* Sn4AsP3 (Pm-3m): PBE+D3(BJ) bulk modulus 77 GPa
* Li (lithium) (Im-3m): PBE+D3(BJ) bulk modulus 16 GPa; vs experimental value: bulk modulus 13.3 GPa (single crystal, from single-crystal elastic constants)
* Ta2V2CN3 (Fmm2): MACE-MPA-0 (machine-learned potential) bulk modulus 293 GPa
* Ga2Al2AsP3 (Fmm2): GFN1-xTB (tight binding) bulk modulus 62 GPa
* ScNbSi2 (Pmn21): DFT (PBE) bulk modulus 138 GPa
* In4GaP5 (R3m): DFT (PBE) bulk modulus 62 GPa
* normal spinel Zn2SnO4 (Fd-3m): DFT (PBE) bulk modulus 150 GPa; vs experimental value: bulk modulus 150 GPa (inverse cubic spinel, 300 K, high-pressure synchrotron powder XRD)
* Hf2SSe2Te (P3m1): rev-vdW-DF2 bulk modulus 33 GPa
* Al2NP (P3m1): DFT (PBE) bulk modulus 111 GPa
* diamond-cubic germanium: DFT (PBEsol) bulk modulus 68 GPa; vs experimental value: bulk modulus 75 GPa (diamond, single crystal, adiabatic)
* BPSO3 (P1): MACE-MPA-0 (machine-learned potential) bulk modulus 49 GPa
* Co2Ag (I4/mmm): PET-OMat-S (machine-learned potential) bulk modulus 131 GPa
* SnBiSbTe4 (R3m): DFT-LDA bulk modulus 42 GPa
* Cd8Zn3HgS2Se10 (P1): PET-OMat-S+D3(BJ) (machine-learned potential) bulk modulus 53 GPa
* Ti3Nb3Bi2 (R32): SevenNet-0 (machine-learned potential) bulk modulus 115 GPa
* PdZnAl4 (I422): DFT (PBE) bulk modulus 96 GPa
* In2PAs (P-4m2): GFN1-xTB (tight binding) bulk modulus 60 GPa
* Ti2CN (P4/mmm): PET-OMAD-S (machine-learned potential) bulk modulus 259 GPa
* CdInGaSe4 (I-4): DFT (PBE) bulk modulus 28 GPa
* SnGeSi2O8 (P1): rigid-ion Morse (force field) bulk modulus 3 GPa
* Al3In (Pm-3m): DFT (PBE) bulk modulus 59 GPa
* Cd4Se3S (P-43m): Stillinger-Weber (force field) bulk modulus 55 GPa
* Mo3S4Se2 (Cm): PBE+D3(BJ) bulk modulus 60 GPa
* IrCoGeSi (P21): MACE-MPA-0 (machine-learned potential) bulk modulus 140 GPa